DFT (PBE) predicts that Ba3CaAs2O (P4/mmm) has an average volume per atom of 36.6 Å³ per atom.

Experimentally, unstrained MgSb2O6 (P42/mnm) has an optical gap of 4.3 eV (powder, optical). revPBE+D3(BJ) gives trirutile MgSb2O6 (biaxially strained by +3% in the (001) plane) a calculated minimum vertical band gap of 0.938 eV.

Experimentally, unstrained CoFe (Pm-3m) has a volume of 11.66 Å³/atom (diffraction). rSCAN gives CoFe (Pm-3m) (+2% [111] uniaxial strain) an average volume per atom of 11.5 Å³ per atom.

rVV10 predicts that MoReS4 (P-3m1) (remark: doubtful: it includes the strain energy of another functional's geometry) has a formation energy of -0.63 eV atom⁻¹.

r2SCAN meta-GGA gives BaSrHfZrO6 (P2/m) (at 4 GPa) a d_max from O to its first coordination shell of 2.092 angstrom and a ΔV/V0 of -2.359 %.

PET-MAD-S 1.6 (machine-learned potential) gives Ti3W3Al2C4 (P-3m1) (biaxially strained by -2.25% in the (10-10) plane) a ΔE vs. the undeformed cell of 15.11 meV atom⁻¹ and a mean biaxial stress (tension positive) of -8.999 GPa.

DFT (PBE) predicts that TaNbO5 (Pmn21) (+2% uniaxial strain along [001]) has a calculated minimum vertical band gap of 2.748 eV.

DFT (PBE) gives HfGeO4 (P-4m2) a calculated energy band gap of 0.98 eV.

DFT (PBEsol) gives KNaI2 (R-3m) (-1.5% biaxial strain in the (0001) plane) a lowest optical phonon frequency at Γ (imaginary shown as negative) of 52.59 cm⁻¹.

r²SCAN+rVV10 gives ReSeTe (R3m) an electronic density of states at the Fermi level N(EF) of 0.791 states/eV per atom and a ⟨vF⟩ of 3.431 10⁵ m/s.

DFT (PBEsol) predicts that Pb2CGe (Pm) (remark: doubtful) has an average DOS within approximately ±0.2 eV of the Fermi level of 0.323 states/eV per atom.

DFT (PBEsol) predicts that Li5NCl2 (R-3m) has an average volume per atom of 13.3 Å³ per atom.

PBEsol+D3(BJ) predicts that Zn2SSe (R3m) has a relative energy E_rel (reference: P3m1 structure) of -1.88 meV atom⁻¹.

rigid-ion Morse (force field) predicts that high-temperature clinoenstatite (MgSiO3) (C2/c) (+0.5% uniaxial strain along [100]) has a ΔE vs. the undeformed cell of 0.107 meV atom⁻¹ and a σ (uniaxial, tension positive) of 0.610 GPa.

As measured, MgTiO3 (R-3) has a band gap of 3.7 eV (298 K). HSEsol gives MgTiO3 (P4mm) a calculated minimum vertical band gap of 4.922 eV.

PET-OMat-S (machine-learned potential) predicts that IrRhCo2 (Cm) (+1% [010] uniaxial strain) has a ΔE vs. the undeformed cell of 1.131 meV atom⁻¹ and a σ (uniaxial, tension positive) of 2.895 GPa.

DFT (PBEsol) gives Ni2CoInBi (P3m1) an average DOS within approximately ±0.2 eV of the Fermi level of 1.328 states/eV per atom, a spin polarization ratio near the Fermi energy of -64.33 % and a largest local magnetic moment (spin contribution) of 1.425 Bohr magnetons.

PET-OMAD-S+D3(BJ) (machine-learned potential) predicts that Sc2Y2AlN5 (R3m) (remark: without LO-TO splitting) has a top zone-centre optical mode of 665 cm⁻¹.

DFT (PBEsol) gives Li6AsPO8 (P23) a calculated minimum vertical band gap of 4.408 eV.

PBE+D3(BJ) gives MoSeTe (R3m) (biaxially strained by +1% in the (0001) plane) a ΔE vs. the undeformed cell of 2.223 meV atom⁻¹ and a mean biaxial stress (tension positive) of 1.754 GPa.

PBE+U gives Mg2CrPO6 (Cmcm) a lattice parameter along the a axis of 7.948 angstrom, a b lattice parameter of 12.06 angstrom and a unit cell dimension c of 5.250 angstrom.

PBE+D3(BJ) predicts that InSbTe3 (C2/m) (remark: doubtful) has an average DOS within approximately ±0.2 eV of the Fermi level of 0.267 states/eV per atom.

r2SCAN meta-GGA predicts that AlB3Sb4 (C2/m) has an average DOS within approximately ±0.4 eV of the Fermi level of 0.082 states/eV per atom.

r²SCAN+D3(BJ) gives purple gold (AuAl2) an average DOS within approximately ±0.2 eV of the Fermi level of 0.294 states/eV per atom and a ⟨vF⟩ of 11.29 10⁵ m/s.